Simulation summary

According to r²SCAN, the Cu-Au-Sn compound CuAuSn (space group I4/mmm) (+1.2% uniaxial deformation along [100]) has an atomic volume of 18.2 Å3/atom.
At the rigid-ion Morse (force field) level, pseudobrookite-type magnesium dititanate ((010) plane strained biaxially by +0.8%) shows an atomic volume of 11.8 Å3/atom. When unstrained MgTi2O5 (Cmcm) is measured, the volume is 11.37 Å³/atom (diffraction).
At the SevenNet-0 (machine-learned potential) level, Cd4SnSTe2Se2 (space group C2/m) shows an atomic volume of 26.4 Å3/atom.
At the SevenNet-l3i5 (machine-learned potential) level, CoSn2 (cobalt distannide) (space group I4/mcm) ((100) plane strained biaxially by -0.8%) shows an atomic volume of 18.5 Å3/atom. Experiment gives unstrained CoSn2 (I4/mcm) a volume of 18.42 Å³/atom (diffraction).